Computed values

| compound | symmetry | case | expt. | theory | remark | calculated bandgap energy [eV] |
|---|---|---|---|---|---|---|
| Pb2SSe3Sn2 | R3m, No. 160 | - | - | HSEsol | doubtful: the gap is so narrow that the bands may be crossed or inverted | 0.07 |
| CdZn3S3Se | R3m | - | - | HSE06 hybrid DFT | - | 2.62 |
| HfZrZnIn | I4/mmm | - | - | DFT-LDA | - | 0.00 |
| InNaO8W2 | P-3m1, No. 164 | - | - | HSE06 hybrid DFT | - | 6.20 |
| AsGa3P2 | P3m1, No. 156 | -1.5% biaxial strain in the (0001) plane | - | PBEsol+D3(BJ) | - | 1.13 |
| Hf2Si6Ti | C222, No. 21 | - | - | HISS | - | 0.00 |
| KLiSe2Zn | I-4m2, No. 119 | - | - | MVS | - | 3.21 |
| GaNbO4 | P2/c, No. 13 | - | - | WC | - | 3.00 |
| AgCoSc2 | P4/mmm, No. 123 | - | - | PBEsol+DMFT | - | 0.00 |
| half-Heusler TiCoAs | F-43m | at 12 GPa | - | DFT-LDA | - | 1.44 |
| wurtzite BP | - | -3% biaxial strain in the (0001) plane | unstrained BP (zinc blende, F-43m): band gap = 2.0 eV | GFN1-xTB (tight binding) | - | 2.20 |
| GeS2Sb2Te2 | R3m, No. 160 | +2.4% shear strain between [11-20] and [0001] | - | r2SCAN meta-GGA | doubtful: so small a gap may close between the k-points | 0.02 |
| half-Heusler PtSbSc | - | -3% biaxial strain in the (110) plane, other dimensions held | - | DFT (PBEsol) | - | 0.60 |
| enargite-type Cu3PS4 | - | +1.6% biaxial strain in the (001) plane | - | v2-sregTM | - | 1.17 |
| Al2As3In4P3 | P3m1, No. 156 | at 4 GPa | - | PBE0 | - | 2.38 |
| Cu2Nb6NiPt3 | C2/m, No. 12 | - | - | DFT (PBEsol) | - | 0.00 |
| CdGa2Se4 | P-42m, No. 111 | - | CdGa2Se4 (defect chalcopyrite, I-4): band gap = 2.43 eV (298 K) | DFT (PBEsol) | - | 1.01 |
| Rh4V | I4/m, No. 87 | - | - | rMS-RPBEl | - | 0.00 |
| GaInZr2 | P4/mmm, No. 123 | - | - | HSE06 hybrid DFT | - | 0.00 |
| MgOSc2Y | P4/mmm, No. 123 | - | - | SCAN | - | 0.00 |
| MnCuGa | P63/mmc | - | - | WC | - | 0.00 |
| BaSe3 | P-421m, No. 113 | - | band gap = 1.6 eV (powder, optical absorption edge) | PBE0 | - | 2.53 |
| LuZr3 | P-6m2, No. 187 | - | - | DFT (PBEsol) | - | 0.00 |
| L12 Fe3Ga | Pm-3m, No. 221 | - | - | LAK | - | 0.00 |